SrMoF6 (space group P312), -0.8% biaxial strain in the (11-20) plane by AM05 -> volume 16.4 Å³/atom
orthorhombic MgCd2S2Se (space group Imm2) by PBEsol -> computed smallest direct gap 1.362 eV
cubic Cu3AsS4 (space group P-43m), +1.6% biaxial strain parallel to (001) by r2SCAN -> lowest optical phonon at the zone centre (negative if imaginary) 78.98 cm⁻¹
rhombohedral YWN3 (space group R3c), uniaxial strain ε = -2% along [11-20] by r2SCAN (remark: without LO-TO splitting) -> highest zone-center phonon 990 cm-1
monoclinic Ca2MgN2 (space group C2/m), -1% biaxial strain parallel to (001) by MACE-MPA-0 (machine-learned potential) -> volume 17.2 Å³/atom
monoclinic Ta2VCo2Ni (space group C2/m) by PET-OMat-S (machine-learned potential) -> volume 13.3 Å³/atom
tetragonal YSc5Al4 (space group P4/mmm) by BEEF-vdW (remark: doubtful: the average over energy may be far from the value at the Fermi level itself, and can even change the other way) -> density of states within about 0.2 eV of the Fermi level 0.733 states/eV per atom
rock-salt zirconium carbide, uniaxial strain ε = -1% along [111] by CHGNet 0.3.0 (machine-learned potential) (remark: without LO-TO splitting) -> highest zone-center phonon 324 cm-1 [expt.: unstrained ZrC (Fm-3m): zone-centre TO phonon = 13 THz (zone-centre optical mode, TO and LO not distinguished)]
NaCl-type strontium oxide, [001], [110] shear strain component = +2.4% by sX-LDA (remark: without LO-TO splitting) -> highest zone-center phonon 242 cm-1 [expt.: unstrained SrO (Fm-3m): highest zone-centre phonon = 224.2 cm⁻¹ (TO mode)]
rhombohedral YSc2AlO6 (space group R3) by TASK -> hole mass (harmonic mean over directions) 1.812 m_e
hexagonal MnIn (space group P6/mmm), uniaxial strain ε = +2% along [11-20] by PBEsol -> magnetic moment 1.38 μB/atom
trigonal Zr3SSeTe4 (space group P3m1), -2% biaxial strain parallel to (0001) by r2SCAN+rVV10 -> lattice constant a 3.820 Å, lattice constant c 19.89 Å, density 5.912 g/cm³, mean distance to the nearest neighbour 2.769 Å, shortest distance from S to its first shell of neighbours 2.560 Å, longest distance from S to its first shell of neighbours 2.560 Å
orthorhombic Hf3Ru6InGa2 (space group Immm) by PBEsol+DMFT -> largest lasting moment of a d shell in the paramagnet 0.118 μB, largest instantaneous moment of a d shell 1.456 μB, mass enhancement of the quasiparticles 1.144
rhombohedral LaZrAs2 (space group R-3m) by optB88-vdW -> density of states within about 0.2 eV of the Fermi level 0.476 states/eV per atom, mean Fermi velocity 5.106 10⁵ m/s
tetragonal Rb2Na2STe (space group P4mm) by PBEsol+D3(BJ) -> volume 29.7 Å³/atom
monoclinic KRb2InF4 (space group Pm) by PBEsol (remark: doubtful) -> electron effective mass 0.68 m_e
tetragonal Ge5SSe3Te (space group I4mm) by HSE06 -> electron effective mass 0.21 m_e
monoclinic BaCu2Sn2 (space group C2/m) by r2SCAN (remark: without LO-TO splitting) -> highest zone-center phonon 204 cm-1
tetragonal TiV2Sb (space group P4_2/mmc) by LDA (VWN) -> density of states within about 0.2 eV of the Fermi level 1.433 states/eV per atom
tetragonal LiMgLaPd2 (space group I-4m2) by PBEsol -> volume 19.8 Å³/atom
In5GaAs3Bi3 (space group P3m1) by r2SCAN (remark: without LO-TO splitting) -> highest zone-center phonon 235 cm-1
tetragonal ZrOSe (space group P4/nmm) by LAK -> volume 15.5 Å³/atom
tetragonal Zr2Ta2Pt (space group I4/mmm) by PET-OMAD-S (machine-learned potential) -> shear modulus (Hill average) 54.20 GPa, Young's modulus (Hill average) 145.5 GPa, elastic constant C11 211.1 GPa, elastic constant C12 127.8 GPa, elastic constant C13 124.4 GPa, elastic constant C33 206.8 GPa
monoclinic Sn5C2Ge3 (space group Cm) by PET-OMat-S (machine-learned potential) -> volume 23.7 Å³/atom